Simulation summary

## Pt2NiPdAu2Ga2 (P4mm)
HSE results
density of states within about 0.4 eV of the Fermi level: 0.229 states/eV per atom
energy of mixing from PtPdAuGa and PtNiAuGa in the P4mm structure: 15.86 meV/atom

## zeta′-SnAu5
optB88-vdW results
density of states within about 0.4 eV of the Fermi level: 0.282 states/eV per atom

## Al3Sc5 (No. 123)
GGA-PBEsol results
density of states within about 0.2 eV of the Fermi level: 0.826 states/eV per atom
shear modulus (Hill average): 47.01 GPa
Young's modulus (Hill average): 116.3 GPa
elastic constant C11: 125.0 GPa
elastic constant C12: 29.15 GPa
elastic constant C13: 64.93 GPa

## PdSc(001) slab (No. 63), thickness t = 8.9 Å
HSEsol results
density of states within about 0.2 eV of the Fermi level: 0.625 states/eV per atom

## LaInO3 (P21/m)
GGA-PBEsol results
volume: 16.1 Å³/atom
experiment: LaInO3 (Pnma): volume 13.97 Å³/atom (295 K, diffraction)

## Al4PdY5(110) slab (No. 123), thickness t = 7.5 Å
vdW-DF2 results
density of states within about 0.2 eV of the Fermi level: 1.097 states/eV per atom

## TaLaBa2O6 (No. 148), substitutional calcium impurity at the lanthanum site, 1-in-4 replacement
r²SCAN results
net spin moment of the cell: 1 μB
largest spin moment on one atom: 0.091 μB

## Al4Zr8CN3 (No. 164), substitutional silicon impurity at the aluminum site (site 2 of 2), 1-in-12 replacement
PET-OMat-S (machine-learned potential) results
substitution energy: -0.23 eV